{"formula": "FeTbB", "sg": "P4/nmm, #129", "xc": "DFT-r2SCAN", "volume [Å³/atom]": 16.0}
{"formula": "cubic perovskite FeBaO3", "measured": "FeBaO3 (R3m): volume 13.08 Å³/atom (293 K, diffraction)", "xc": "DFT-r2SCAN", "volume [Å³/atom]": 12.2}
{"formula": "Cu2CaSi2", "sg": "I4/mmm, #139", "measured": "volume 16.32 Å³/atom (diffraction)", "xc": "DFT-r2SCAN", "volume [Å³/atom]": 16.0}
{"formula": "InNaCl3", "sg": "P2_1, #4", "xc": "DFT-r2SCAN", "volume [Å³/atom]": 25.7}
{"formula": "Ca3Te2S", "sg": "C2/c, #15", "xc": "r²SCAN+rVV10", "volume [Å³/atom]": 28.9}
{"formula": "Au2La4O9", "sg": "Pbcn, #60", "measured": "volume 15.46 Å³/atom (diffraction)", "xc": "DFT-r2SCAN", "volume [Å³/atom]": 15.5}
{"formula": "GaTi4C2", "sg": "P6_3/mmc, #194", "xc": "DFT-r2SCAN", "volume [Å³/atom]": 13.4}
{"formula": "CeBaN2", "sg": "P6_3/mmc, #194", "xc": "r²SCAN+rVV10", "volume [Å³/atom]": 18.2}
{"formula": "lead-tin yellow type I (Pb2SnO4)", "sg": "P4_2/mbc, #135", "xc": "DFT-r2SCAN", "volume [Å³/atom]": 17.6}
{"formula": "hcp nickel", "sg": "P6_3/mmc, #194", "measured": "Ni (Fm-3m): volume 10.94 Å³/atom (diffraction)", "xc": "DFT-r2SCAN", "volume [Å³/atom]": 10.6}
{"formula": "Cu2CdSiTe2S2", "sg": "C2", "xc": "DFT-r2SCAN", "volume [Å³/atom]": 23.2}
{"formula": "Sn3Zr5B", "sg": "P6_3/mcm, #193", "xc": "DFT-r2SCAN", "volume [Å³/atom]": 20.5}
{"formula": "Al3CuP2Se2", "sg": "P-4m2, #115", "xc": "DFT-r2SCAN", "volume [Å³/atom]": 21.1}
{"formula": "GaTaNi2", "sg": "Fm-3m, #225", "measured": "volume 13.05 Å³/atom (diffraction)", "xc": "DFT-r2SCAN", "volume [Å³/atom]": 13.0}
{"formula": "Al3Si", "sg": "Pm-3m, #221", "xc": "r²SCAN+rVV10", "volume [Å³/atom]": 15.3}
{"formula": "lanthanum monogermanide", "sg": "Cmcm, #63", "xc": "DFT-PBEsol", "volume [Å³/atom]": 26.0}